Simulation summary

We ran HSE06 on F₃HgNa (112̄0) (space group R3c) (d_slab = 11.7 Å) and found that its mean distance to the nearest neighbour is 2.190 Å, its distance between the film's outermost nuclei is 10.51 Å and its shortest distance between two atoms is 2.051 Å.
When the point defect V_{O}⁰ (site 1 of 3) in O₆Ti₂Zr (space group C2) (36-atom supercell, elemental reference states) is calculated with HSE06 (remark: doubtful: it includes the strain energy of another functional's geometry), the formation energy is 6.17 eV.
When the point defect Mn_{Hf}⁰ in F₆HfMn (space group Fm3̄m) (32-atom supercell) is calculated with TASK, the net spin moment of the cell is 23 μB and the largest spin moment on one atom is 4.720 μB.
When Mo₂RuTi₂ (1 1 0) (space group I4/mmm) (d_slab = 8.7 Å) is calculated with r2SCAN+D3(BJ)-ATM, the density of states within about 0.2 eV of the Fermi level is 0.687 states/eV per atom.
When CdNa₂S₂Se₂Si (space group C2) is calculated with LDA, the mean electron effective mass is 0.23 electron masses.
We ran r2SCAN on Hf substituting for U in UAgCu4 (space group F-43m) (1 in 4) (remark: not the ground state; doubtful: the cells may be in different spin or electronic states, so their differences needn't come from the stated change) and found that its substitution energy is -1.60 eV.
We ran r2SCAN on Cu₃F₂O₂ (0 1 0) (space group P2₁/c) (d_slab = 6.0 Å) and found that its electron affinity is 5.14 eV.
When alpha-O₄TeV (0 0 1) (space group P2₁/c) (d_slab = 18.1 Å) is calculated with optPBE-vdW, the net magnetic moment is 0.17 μB per atom.
When a sheet of AsS₂Sb₂ (space group C2/m) (2-layer) is calculated with r2SCAN+D3(BJ)+SOC, the electron affinity is 3.67 eV.
When the (100) surface of Ni2HfGe2 (space group P4/nmm) (7.5 Å film) is calculated with WC, the density of states within about 0.2 eV of the Fermi level is 0.610 states/eV per atom.
When the point defect V_{Cu}⁰ in CuNi₉Si₂ (space group P4/mmm) (48-atom supercell, elemental reference states) is calculated with r2SCAN (remark: doubtful), the formation energy is 1.45 eV.
We ran HSE06 on the (11-20) surface of Cs2K2HgSb2 (space group R-3m) (6.1 Å film) and found that its electron affinity is 1.47 eV.
We ran PBEsol on a (110) film of Cu₈Sb (thickness: approx. 11 Å) and found that its density of states within about 0.2 eV of the Fermi level is 0.311 states/eV per atom.
We ran PET-OMat-S (machine-learned potential) on Mo₇Ta (space group R3̄m) (remark: without LO-TO splitting) and found that its highest zone-center phonon frequency is 222 cm⁻¹.
We ran r2SCAN+rVV10 on Sb substituting for Te in Cd5S3Te2 (space group Cm) (1 in 6) (remark: doubtful: the moment doesn't fit the electron count, so bands are partly filled on this k-mesh) and found that its net spin moment of the cell is 0.667 μB and its largest spin moment on one atom is 0.202 μB.
We ran r2SCAN+rVV10 on CaPb₂Te₃ (0 1 0) (space group Immm) (d_slab = 12.8 Å) and found that its ionization potential is 4.66 eV.
When the point defect Ga_{In} (site 2 of 2) in CoIn (space group P6/mmm) (substitution level 1/18) is calculated with r2SCAN (remark: doubtful), the substitution energy is -0.11 eV.
We ran HSE03 on AsBeMgP₃Si₂ (space group P1) and found that its volume is 19.2 Å³ per atom.
We ran r2SCAN on Ag2PbSnCl6 (space group R3) (remark: doubtful: it includes the strain energy of another functional's geometry) and found that its formation energy is -0.97 eV per atom.
When Ca₃La₂ (112̄0) (space group R3̄m) (d_slab = 5.6 Å) is calculated with PBEsol, the density of states within about 0.2 eV of the Fermi level is 1.641 states/eV per atom.
When the point defect V_{Zn}⁰ (next to 2 Hf and 10 Zn) in HfZn₈ (space group I4/mmm) (27-atom host supercell, Hf-rich regime) is calculated with PBEsol, the formation energy is 0.74 eV.
When F₆LiP (space group Fm3̄m) is calculated with HSE06, the formation energy is -2.89 eV per atom. Experiment gives F6LiP (R-3) a formation enthalpy of -2296 kJ/mol (298.15 K).
When IrO₆Sr₄ (space group R3̄c) is calculated with rev-vdW-DF2, the calculated widest gap near the Fermi level is 2.198 eV and the calculated gap between filled and empty levels is 0.000 eV.
We ran PBEsol on NbO₆Pb₂Ti (space group P4/mmm) and found that its calculated band gap is 0.00 eV.
When Mo₃S₁₂Sr₂W (space group C2) is calculated with r2SCAN, the mean electron effective mass is 0.51 electron masses.
We ran PBEsol on a neutral Zn-on-Pd antisite (site 1 of 2) in Pd3Zn2O8 (space group C2/m) (26-atom cell) (remark: doubtful: the moment doesn't fit the electron count, so bands are partly filled on this k-mesh) and found that its net spin moment of the cell is 1.701 μB and its largest spin moment on one atom is 0.173 μB.
We ran HSE06 on the point defect V_{Si}⁰ (4-fold site) in NbNiSi₂ (space group P4/nmm) (32-atom supercell) and found that its density of states within about 0.4 eV of the Fermi level is 0.335 states/eV per atom, its spin polarisation near the Fermi level is -7.03 %, its net spin moment of the cell is 4.019 μB and its largest spin moment on one atom is 0.530 μB.
When BaS₆SnSr₄ (space group C2/m) is calculated with PBEsol, the volume is 27.2 Å³ per atom.
We ran HSE06 on the point defect Se_{Sn} in antiperovskite OSnSr₃ (substitution level 1/8) and found that its net spin moment of the cell is 1.999 μB and its largest spin moment on one atom is 0.025 μB.
When the point defect V_{Ti}⁰ (13-fold site) in CTaTi₃ (space group C2/m) (30-atom supercell) is calculated with r2SCAN, the density of states within about 0.4 eV of the Fermi level is 0.873 states/eV per atom.
When Zn substituting for Al (site 2 of 4) in InGaAl4As6 (space group Pm) (1 in 16) is calculated with PET-MAD-S 1.6 (machine-learned potential), the substitution energy is 0.79 eV.
We ran HSE06 on Au₂Cs₄Cu₂SSe₂Te (space group P1) and found that its density is 4.711 g/cm³, its mean distance to the nearest neighbour is 2.761 Å, its lattice constant a is 7.816 Å, its lattice constant b is 7.822 Å, its lattice constant c is 8.375 Å and its mean distance from S to its 2 nearest neighbours is 2.251 Å.